At the r²SCAN level, the (001) surface of ε-Cu3Sn (Pmmn) shows a work function of 4.57 eV.
At the G0W0@HSE06 level, Ca3C3Cl2 (Cmcm) shows a least direct gap by G0W0 from HSE06 of 2.98 eV and an excess of the least direct gap over the band gap by G0W0 from HSE06 of 0.08 eV.
According to r²SCAN, the (10-10) surface of hexagonal CuS has a surface energy of 0.48 J/m².
According to r2SCAN with spin-orbit coupling in second variation, hexagonal FeGe (P6/mmm) has an orbital moment of the most magnetic atom in r2SCAN of 0.045 μB.
At the r²SCAN level, shandite-type Pd₃Tl₂S₂ shows a net moment of 0.00 μB per atom.
According to r²SCAN, the Er-Ni-Al compound ErNiAl₄ (Cmcm) has a shear modulus of 67 GPa and a Young's modulus of 166 GPa.
According to r²SCAN, the (331) surface of Pd-Ga compound Pd₇Ga (Fm-3m) has a surface energy of 1.65 J/m².
At the r²SCAN level, the Y-Fe-Co compound YFeCo (Imma) shows an energy of formation of -0.07 eV per atom.
At the r²SCAN level, the thorium ruthenium silicide Th₂RuSi₃ (Imm2) shows a shear modulus of 54 GPa and a Young's modulus of 143 GPa.
According to r²SCAN, MoZn7 (Fm-3m) has a shear modulus of 52 GPa and a Young's modulus of 135 GPa.
At the r²SCAN level, the niobium nickel carbide Nb₃Ni₃C (Fd-3m) shows a net moment of 0.18 μB per atom.
According to r²SCAN, the strontium nickel oxide SrNiO₃ (Pm-3m) has a volume of 10.9 Å³ per atom.
At the r²SCAN level, Si2ON2 (Cmc21) shows an energy of formation of -1.83 eV per atom. Experiment gives it a formation enthalpy of -888 kJ/mol (powder, 298.15 K, Knudsen-cell mass spectrometry).
According to r²SCAN, the Pd-Pt compound PdPt₃ (I4/mmm) has a shear modulus of 61 GPa and a Young's modulus of 168 GPa.
According to r2SCAN+rVV10, K₃TeCl (P2₁/m) has a shear modulus of 7 GPa and a Young's modulus of 19 GPa.
According to r2SCAN+rVV10, CuPt-ordered GaAlAs2 (R3m) has a density of 4.52 g/cm³, an energy above competing phases of 3 meV/atom and a cohesive energy of 3.75 eV/atom.
At the the RPA on a second structure type (on r2SCAN's orbitals) level, half-Heusler TiRhSb shows a relative energy of the ZrBeSi-type form by the RPA of 242 meV per atom and an absolute RPA energy difference from the ZrBeSi-type form of 242 meV per atom.
At the r2SCAN+rVV10 level, the potassium zinc telluride K₂ZnTe₂ (Ibam) shows a density of 3.81 g/cm³, an energy above competing phases of -51 meV/atom and a cohesive energy of 2.74 eV/atom.
At the r2SCAN+rVV10 level, the (100) surface of KInTe2 (I4/mcm) shows an ionization potential of 5.63 eV.
According to r²SCAN, the Mg-Rh-Cu compound Mg₂RhCu₃ (R-3m) has a tensile strain at the peak stress of 28 % and an ideal tensile strength along c of 18.9 GPa.
At the r²SCAN level, the barium hafnium titanium oxide Ba₂HfTiO₆ (P4mm) shows an energy of formation of -3.53 eV per atom.
At the r²SCAN level, Ni6Ge2B (P-62m) shows a net moment of 0.00 μB per atom.
According to r2SCANh, brownmillerite-type Sr₂In₂O₅ has a calculated band gap of 2.22 eV.
According to r²SCAN, bcc Ta has a net moment of 0.00 μB per atom.